DFT results

In the lab, unstrained Ti (P63/mmc) shows a volume of 17.66 Å³/atom (diffraction).
Q: What does r²SCAN give for α-Ti (ε_biax = +3% in the (0001) plane)?
A: The cell volume per atom is 17.9 Å^3/atom.

Task: estimate the PET-OMat-S+D3(BJ) (machine-learned potential) result for MgZn₂SeTe₂ (I4̄m2) (remark: without LO-TO splitting).
Answer: top zone-centre optical mode 306 1/cm

Task: estimate the PBEsol result for ScAlN2 (R3m) (remark: doubtful).
Answer: harmonic average of the effective mass of holes over crystal directions 2.241 m_0

Task: estimate the PBEsol result for hexagonal OsB₂.
Answer: heat of formation -0.23 eV atom⁻¹

In the lab, unstrained Mg (hcp, P63/mmc) shows a highest zone-centre phonon of 7.23 THz (290 K, Γ3+ mode, from force-constant fit to measured phonon data).
Q: What does PBEsol give for hcp Mg (P6₃/mmc) (ε_biax = +1.5% in the (0001) plane) (remark: without LO-TO splitting)?
A: The top zone-centre optical mode is 254 1/cm.

Task: estimate the PET-MAD-S 1.6 (machine-learned potential) result for the scandium aluminum phosphide ScAlP₂ (P3m1) (remark: without LO-TO splitting).
Answer: top zone-centre optical mode 392 1/cm

Task: estimate the PBEsol result for Ni3Hf2S2 (R-3m).
Answer: calculated bandgap energy 0.00 eV

Task: estimate the PBEsol result for the magnesium nickel phosphide Mg₂Ni₃P (R3̄m).
Answer: phonon-limited basal-plane resistivity at 300 K 25.05 μΩ cm, phonon-limited electrical resistivity ρc at 300 K 8.636 μΩ cm, EPC constant λ 0.313 and conduction-electron mean free path at 300 K 7.543 nm

Task: estimate the AM05 result for GaBP₂ (P4̄m2) (remark: doubtful: the gap is so narrow that the bands may be inverted).
Answer: harmonic average of the effective mass of holes over crystal directions 0.238 m_0

Task: estimate the r²SCAN result for CsCl-type YRh.
Answer: EPC constant λ 0.104 and conduction-electron mean free path at 300 K 25.68 nm

Task: estimate the MACE-MPA-0 (machine-learned potential) result for TiRhAl2 (P4/mmm).
Answer: min. optical phonon freq. at Γ (imag. as negative) 85.23 1/cm

Q: What does PBE give for face-centered cubic Au (ε_biax = +1% in the (001) plane)?
A: The ρ0λ within the basal plane is 8.781 10⁻¹⁶ Ω m², the c-axis resistivity scaling figure of merit (ρ0λ) is 8.878 10⁻¹⁶ Ω m² and the mean in-plane stress σ∥ (positive = tensile) is -0.002 GPa.